Simulation summary

When Ag3AsO4 (space group #218) is calculated with HISS, the theoretical band gap is 2.23 eV. Experiment gives it a band gap of 1.55 eV (powder, diffuse reflectance).
We ran HISS on TlSrFCl2 (space group #11) and found that its theoretical band gap is 5.56 eV.
We ran r2SCANh on Cd2SiS4 (space group #121) (+3% uniaxial strain along [100]) and found that its theoretical band gap is 3.13 eV.
When magnesium zinc sulfide (MgZn2S3) (space group #160) is calculated with HSE06 hybrid DFT, the theoretical band gap is 3.68 eV.
We ran DFT (PBEsol) on rubidium magnesium antimonide (RbMgSb) (space group #129) and found that its theoretical band gap is 1.06 eV.
We ran HSE06 hybrid DFT on ZrNbGe2Sb2 (space group P4mm) (-1% biaxial strain in the (001) plane) and found that its theoretical band gap is 0.00 eV.
We ran HSE06+D3(BJ) on skippenite (Bi2Se2Te) (space group R-3m) (-0.75% biaxial strain in the (0001) plane) and found that its theoretical band gap is 1.06 eV. As measured, unstrained Bi2Se2Te (alloy, R-3m) has a band gap of 0.25 eV (ARPES at 10-80 K).
We ran r2SCAN+rVV10 on NiC2N2S2 (space group #2) and found that its theoretical band gap is 1.42 eV. In experiments on NiC2N2S2 (C2/m), the band gap is 2.5 eV (powder, diffuse reflectance).
We ran HSE06 hybrid DFT on Na2YKI5Br (space group #1) (on the lattice of Na2YAgI5Br) and found that its theoretical band gap is 4.41 eV.
When beta-CuCNS (space group #186) (+5.4% shear strain between [0001] and [1-100]) is calculated with DD-r2SCANH, the theoretical band gap is 3.84 eV. Experiment gives unstrained CuCNS (P63mc) a band gap of 3.6 eV.
We ran r2SCAN+SOC on intermetallic HfTaNbIr (space group #216) and found that its theoretical band gap is 0.00 eV.
When intermetallic Nb2Pt (space group #140) (at 3 GPa) is calculated with DFT (PBEsol), the theoretical band gap is 0.00 eV. When Nb2Pt (P42/mnm) at ambient pressure is measured, the band gap is 0 eV (a metal, no gap).
When potassium lithium thorium oxide (K2Li2ThO4) (space group #12) is calculated with r2SCAN0, the theoretical band gap is 5.69 eV.
We ran HSE12 on AgTeO (space group P1) (-3% biaxial strain in the (001) plane) and found that its theoretical band gap is 1.07 eV.
When potassium magnesium arsenide (KMg4As3) (space group #166) (on the lattice of KMg4Sb3) is calculated with DFT (PBEsol), the theoretical band gap is 0.25 eV.
When LaSF (space group P63/mmc) is calculated with r2SCAN meta-GGA, the theoretical band gap is 2.35 eV. In the lab, LaSF (P4/nmm) shows an optical gap of 2.8 eV (at an unstated temperature).
We ran HSE06+D3(BJ) on ordered P2Se0.75S0.25 (space group #8) and found that its theoretical band gap is 0.71 eV.
We ran DFT (PBEsol) on ScAuGe (space group P63mc) (+0.5% uniaxial strain along [11-20]) and found that its theoretical band gap is 0.00 eV.
We ran MS1 on ordered Ba0.5Ca0.5 (space group #123) and found that its theoretical band gap is 0.00 eV.
When intermetallic Sr2Pt3Cu (space group #166) is calculated with HSE06 hybrid DFT, the theoretical band gap is 0.00 eV.
We ran r2SCAN0 on CdAlInGeSbAs3 (space group #1) and found that its theoretical band gap is 1.58 eV.
When V2GeN (space group #194) (on the lattice of Ti2GeN) is calculated with WC, the theoretical band gap is 0.00 eV. As measured, unstrained V2GeN (P63/mmc) has a band gap of 0 eV (metallic, no gap).
When intermetallic Ca2Pt5AuAl4 (space group #65) (-0.75% uniaxial strain along [001]) is calculated with DFT (PBEsol), the theoretical band gap is 0.00 eV.
We ran HISS on intermetallic Mg2ScSn (space group #123) and found that its theoretical band gap is 0.00 eV.
When TlPN2 (space group #227) is calculated with r2SCAN meta-GGA, the theoretical band gap is 1.38 eV.
We ran optB86b-vdW on ReSSe (space group P3m1) and found that its theoretical band gap is 0.00 eV. Measurements on ReSSe (alloy, P-1) find an optical gap of 1.39 eV (exciton peak in optical absorption).
When ordered CuZn0.5Cd0.5VO4 (space group #12) (+1.5% biaxial strain in the (001) plane) is calculated with DFT-LDA, the theoretical band gap is 1.16 eV.
We ran GW (G0W0 from HSE06) on SrMgS2O8 (space group #148) and found that its theoretical band gap is 9.77 eV.
When Zr2Se (space group Cmcm) is calculated with HSEsol, the theoretical band gap is 0.00 eV.
When Zr2IrNi3 (space group R-3m) is calculated with DFT-LDA, the theoretical band gap is 0.00 eV.
When NaAg2YCl6 (space group R-3) is calculated with LDA (VWN), the theoretical band gap is 2.90 eV.
When strontium calcium tin oxide (Sr2CaSnO) (space group #123) is calculated with DFT-LDA, the theoretical band gap is 0.00 eV.